DFT results

(010)-oriented Ge1 Mo1 Si3 W1 surface (#38), 6.8 Å film by PBEsol -> work function 4.38 eV
CsPbBr2Cl (P4/mmm) by PET-OMAD-S (machine-learned potential) -> shear modulus (Hill average) 7.69 GPa, Young's modulus (Hill average) 20.65 GPa, highest zone-centre vibration of the computed cell 131.8 cm⁻¹, Poisson's ratio (Hill average) 0.343, longitudinal speed of sound in a polycrystal 2.648 km/s, transverse speed of sound in a polycrystal 1.294 km/s
SiGe (Ama2) by MS2 -> calculated band gap 0.82 eV; vs experimental value: Si0.5Ge0.5 (alloy, amorphous): optical gap 1.43 eV (film, hydrogenated a-Si,Ge:H, about 50 at.% Ge, magnetron sputtered, Tauc plot)
Al2 As1 Ga2 Sb3 (#156) by r²SCAN -> calculated band gap 0.54 eV
SnPbSTe (R3m), (11-20) surface, 6.6 Å film by LDA -> electron affinity 4.33 eV
(001)-oriented Cd2 Ni3 Sn2 surface (#12), 9.8 Å film by PBE -> work function 4.26 eV
(11-20)-oriented Hg1 Se1 Te1 Zn1 surface (#156), 8.6 Å film by PBEsol -> calculated band gap 1.10 eV
O8 Sn1 Ti2 Zr1 (#82) by SevenNet-l3i5 (machine-learned potential) -> highest zone-centre vibration of the computed cell 732.5 cm⁻¹
Co2 Si6 V1 (#164), As replacing Si (next to 1 Co, 3 Si and 3 V), 1 in 24 by PBE -> density of states within about 0.4 eV of the Fermi level 0.446 states/eV per atom
(001)-oriented B1 SnC surface, 9.5 Å film by LDA (remark: doubtful: it includes the strain energy of another functional's geometry) -> surface energy 0.91 J/m2
(10-10)-oriented ordered Ga₀.₅Al₀.₅ surface (#166), 6.7 Å film by PBE (remark: doubtful) -> density of states within about 0.2 eV of the Fermi level 0.394 states/eV per atom
ordered Ge₀.₀₆₂₅Si₀.₉₃₇₅ (#38), B replacing Si (site 4 of 8), 1 in 30 by PBEsol -> lattice constant a 7.628 Å, lattice constant b 7.628 Å, lattice constant c 10.80 Å, mean distance from the doped site to its 4 nearest neighbours 2.076 Å, change in volume per atom -2.877 %
Ge1 Sb2 Se1 Te3 (#160) by LDA -> calculated band gap 0.23 eV
(0001)-oriented In surface (#194), 13.6 Å film by PBEsol -> mean distance to the nearest neighbour 3.283 Å, distance between the film's outermost nuclei 10.71 Å
Al1 Re1 V2 (#225) by PBEsol -> density 9.623 g/cm³, mean distance to the nearest neighbour 2.604 Å, lattice constant a 6.014 Å, mean distance from Re to its 8 nearest neighbours 2.604 Å, mean distance from V to its 8 nearest neighbours 2.604 Å
Nb₂InC MAX phase (#194), B replacing C, 1 in 8 by PBEsol -> substitution energy 0.22 eV
(110)-oriented β-LiAg surface (#221), 17.6 Å film by PBEsol (remark: doubtful) -> density of states within about 0.2 eV of the Fermi level 0.331 states/eV per atom
As2 Ga3 In3 P4 (#156), S replacing As (next to 4 In), 1 in 6 by PBE (remark: doubtful) -> net spin moment of the cell 0.230 μB, largest spin moment on one atom 0.026 μB
TiCoGe2Si2 (R3m), neutral Co-on-Ti antisite, 24-atom cell by PBE -> mean outward shift of the defect site's first shell of neighbours -0.040 Å, largest shift of a host atom 0.116 Å
Ir1 Ni1 Si2 Ti2 (#11) by PBE -> formation energy -0.90 eV/atom
C6 Ta3 V2 W1 (#174) by r²SCAN (remark: doubtful: it includes the strain energy of another functional's geometry) -> energy of mixing from VTaC2 and WTaC2 in the P-6 structure 3.144 meV/atom
(110)-oriented Al2 Co1 Ir1 surface (#225), 4.1 Å film by RPBE (remark: doubtful: it includes the strain energy of another functional's geometry) -> surface energy 2.14 J/m2
Zn3S2Se (R3) by RPBE -> calculated widest gap near the Fermi level 2.006 eV, calculated gap between filled and empty levels 2.006 eV
w-BAs by PBEsol -> lattice constant a 3.354 Å, lattice constant c 5.553 Å, density 5.261 g/cm³, mean distance to the nearest neighbour 2.059 Å, mean distance from As to its 4 nearest neighbours 2.064 Å; vs experimental value: BAs (F-43m): density 5.22 g/cm³
anti-NiAs-type NbN by PBE -> lattice constant a 2.982 Å, lattice constant c 5.563 Å, density 8.286 g/cm³, mean distance to the nearest neighbour 2.213 Å, shortest distance between two atoms 2.213 Å; vs experimental value: a = 2.968, c = 5.548 Å (hexagonal); NbN (fcc, Fm-3m): density 8.4 g/cm³ (298 K)
CoNiGeSi (Pmm2), (110) surface, 8.9 Å film by PET-OMat-S (machine-learned potential) -> surface energy 0.95 J/m2
(110)-oriented Ag2 Sr1 surface (#74), 10.3 Å film by PBE+D3(BJ) -> density of states within about 0.2 eV of the Fermi level 0.463 states/eV per atom
sinoite (Si₂N₂O), (010) surface plane, 11.1 Å film by PBE -> ionization energy 6.57 eV
C2 Fe1 N2 Te2 (#12), 2D slab, 2 layers by rev-vdW-DF2 (remark: doubtful) -> mean electron effective mass 0.64 m_e
hexagonal graphite (C), 2D slab, 2 layers by optB88-vdW (remark: doubtful) -> work function 4.58 eV; vs experimental value: C (graphene, P63/mmc): work function 4.6 eV (monolayer)
Ge1 Hf2 O8 Si1 (#71) by PBEsol -> mean distance from Ge to its 6 nearest neighbours 1.939 Å
3C-SiC by PBEsol -> longitudinal speed of sound in a polycrystal 12.10 km/s, transverse speed of sound in a polycrystal 7.630 km/s, elastic Debye temperature 1147 K; vs experimental value: longitudinal speed of sound 11.2 km/s (cubic), Debye temperature 1200 K (3C, quoted as acoustic-phonon Debye temperature, approximate); SiC (phase not stated): transverse speed of sound 7.2 km/s (ceramic, armour-grade tile, density 3.155 g/cm3, ultrasonic)